First-principles data

Q: What does DD-RSH-CAM with spin-orbit coupling give for KCuZrS3 [No. 63]?
A: The calculated DD-RSH-CAM minimum direct gap minus fundamental gap is 0.04 eV.

Task: estimate the DFT (r2SCAN) result for FeCo4Ni7 [No. 123].
Answer: volume 11 Å^3/atom

Q: What does DFT (r2SCAN) give for a beryllium interstitial in GaSi3C3N [No. 6]?
A: The binding energy for single-Be insertion is -4.78 eV, the ΔV on adding one Be atom is 6.0 Å^3 and the change in total cell magnetisation on addition of one beryllium atom is 0.00 μB.

Task: estimate the the RPA on formation and cohesion (on r2SCAN's orbitals) result for theta-CuAl2 [I4/mcm].
Answer: ACFDT-RPA formation energy -0.15 eV per atom and E_coh (RPA) 3.38 eV per atom
Experimentally, CuAl2 (I4/mcm) has a formation enthalpy of -9.75 kcal/mol, or -0.141 eV/atom (298 K).

Q: What does DFT (r2SCAN) give for Tb2FeCo2 [Cmce]?
A: The E_f is -0.1 eV per atom.

Q: What does PET-MAD give for the RhCu3(112) surface [No. 139]?
A: The non-dissociative H2O adsorption energy for structures optimised and evaluated with a machine-learning interatomic potential is -0.40 eV.

Task: estimate the r2SCAN, against HSE06's band edges result for Ag on Cd's site in CuCdGaS3 [Cm].
Answer: distance of the deepest charge transition level from the closer band edge 0.54 eV, acceptor CTL w.r.t. VBM 0.54 eV, classical capture barrier height in the configuration coordinate diagram 2.00 eV and acceptor-related photoluminescence band maximum ħω_max 0.79 eV

Task: estimate the DFT (r2SCAN) result for the CdZn4Te4S(010) surface [No. 44].
Answer: surface energy σ 0.3 J/m2

Q: What does r2SCAN+rVV10 give for Ba2AuInO4 [P4/mmm]?
A: The volume is 18 Å^3/atom.

Q: What does r2SCAN+rVV10 give for Na2CdSnS4 [No. 82]?
A: The K0 is 27 GPa.

Task: estimate the DFT (r2SCAN) result for Sr2Au5Sn3 [No. 72].
Answer: surface energy for the energetically favored orientation and termination 0.60 J/m2 and work function of the most stable termination of the lowest-energy surface 3.92 eV

Task: estimate the hybrid DFT (HSE06) result for Bi4As2Se3 [No. 164].
Answer: calculated E_gap 0.4 eV

Q: What does r2SCANh give for Bi24Ga7BO48 [No. 8]?
A: The bandgap calculated with spin–orbit coupling (SOC) is 3.13 eV, the theoretical density is 8.47 g/cm^3 and the ΔE vs. competing phases is 66 meV/atom.

Q: What does G₀W₀@r2SCAN give for CdI2-type silicon(IV) sulfide?
A: The offset of the lowest direct bandgap above the fundamental bandgap in one-shot GW before excitonic corrections is 0.64 eV.

Task: estimate the DFT (r2SCAN) result for the Zr2Ni6Cu(26-1) surface [No. 12] (non-spin-polarized).
Answer: WF 4.0 eV

Q: What does DFT (r2SCAN) give for johnbaumite (Ca5(AsO4)3(OH)) [No. 173]?
A: The volume is 13 Å^3/atom.

Task: estimate the DFT (r2SCAN) result for UOs2 [P63/mmc].
Answer: modulus of rigidity 29 GPa and E 83 GPa

Q: What does DFT (r2SCAN) give for the (001) surface of MnCo5Ga2 [I4/mmm]?
A: The WF is 4.5 eV.

Task: estimate the r2SCAN+rVV10 result for manganese diiodide (MnI2) [No. 164].
Answer: E_f -0.8 eV per atom
In the lab, it shows a formation enthalpy of -59.3 kcal/mol (298 K).

Task: estimate the hybrid DFT (HSE06) result for AgMg2GaS4 [No. 31].
Answer: E_f -1.1 eV per atom

Q: What does HSEsol give for AgCuS [Cmcm]?
A: The calculated direct gap Eg^dir is 1.22 eV, the bandgap calculated with spin–orbit coupling (SOC) is 1.13 eV, the theoretical density is 6.22 g/cm^3 and the ΔE vs. competing phases is -13 meV/atom.
Experiment gives AgCuS (Cmcm) a density of 6.33 g/cm³ (stromeyerite, calculated from X-ray cell). Experiment gives AgCuS (room-temperature orthorhombic (beta), Cmc21) a band gap of 0.9 eV (optical diffuse reflectance) and a band gap of 1.25 eV (powder, 300 K, diffuse reflectance).

Task: estimate the DFT (r2SCAN) result for LaGd2Ni9 [No. 166].
Answer: maximum on-site magnetic moment 7.12 μB, saturation magnetization 0.85 T and absolute spin polarisation at the Fermi level 45 %

Task: estimate the DFT (r2SCAN) result for BaGe(AsO4)2 [No. 12].
Answer: volume 14 Å^3/atom

Task: estimate the the study of a defect (r2SCAN, along one configuration coordinate) result for substitutional scandium on the titanium site in Sr4Ti3O10 [No. 139].
Answer: defect emission linewidth (FWHM) at T = 300 K 0.66 eV and Huang-Rhys factor of the defect 17.7

Q: What does DFT (r2SCAN) give for the Nb2IrAl3(11-20) surface [No. 194]?
A: The surface energy σ is 2.1 J/m2.

Task: estimate the DFT (r2SCAN) result for a dilute V impurity in ScZr5N6 [No. 12].
Answer: solution energy of V -1.33 eV, dissolution energy of vanadium at saturation 0.35 eV and lattice volume change per dissolved vanadium atom -4.2 Å^3

Task: estimate the DFT (r2SCAN) result for the AgBiCl4(100) surface [No. 13].
Answer: VBM depth below vacuum 7.2 eV

Task: estimate the r2SCAN+rVV10 result for Cu2HgGeTe2Se2 [No. 5].
Answer: volume 25 Å^3/atom

Q: What does DFT (r2SCAN) give for the ThTa2O7(100) surface [No. 63]?
A: The VBM depth below vacuum is 7.0 eV.

Q: What does DFT (r2SCAN) give for the Ce2Ni2Zn(011) surface [No. 71]?
A: The WF is 2.3 eV.

Task: estimate the r2SCAN+rVV10 result for Cd3Te2S [No. 44].
Answer: flatness of the crystal's equilibrium form 1.09

Task: estimate the r2SCANh result for Ti15NbS32 [R-3m].
Answer: magnetic moment per atom 0.0 μB per atom